{"formula": "ScGaN2", "sg": "#123", "xc": "PBEsol", "volume [Å³/atom]": 10}
{"formula": "SnGe5Si2", "sg": "P3m1", "xc": "PBEsol", "volume [Å³/atom]": 23}
{"formula": "molybdenum phosphide (MoP)", "sg": "#187", "xc": "PBEsol", "volume [Å³/atom]": 14, "lab value": "volume 14.35 Å³/atom (diffraction)"}
{"formula": "face-centered cubic palladium", "xc": "EAM (force field)", "volume [Å³/atom]": 15, "lab value": "volume 14.71 Å³/atom (diffraction)"}
{"formula": "NiTa2O6", "sg": "P-1", "case": "+2% biaxial strain in the (001) plane", "xc": "PET-OMat-S (machine-learned potential)", "volume [Å³/atom]": 13, "lab value": "unstrained NiTa2O6 (P42/mnm): volume 11.33 Å³/atom (diffraction)"}
{"formula": "PbZrO3", "sg": "Amm2", "case": "-0.5% biaxial strain in the (010) plane", "xc": "LDA", "volume [Å³/atom]": 14, "lab value": "unstrained PbZrO3 (Amm2): volume 14.36 Å³/atom (diffraction)"}
{"formula": "Bi4Pt4GdLa3", "sg": "#215", "case": "under uniaxial strain of +0.75% in the [001] direction", "xc": "PBE", "volume [Å³/atom]": 28}
{"formula": "Zr2HfS6", "sg": "#71", "xc": "MACE-MPA-0 (machine-learned potential)", "volume [Å³/atom]": 20}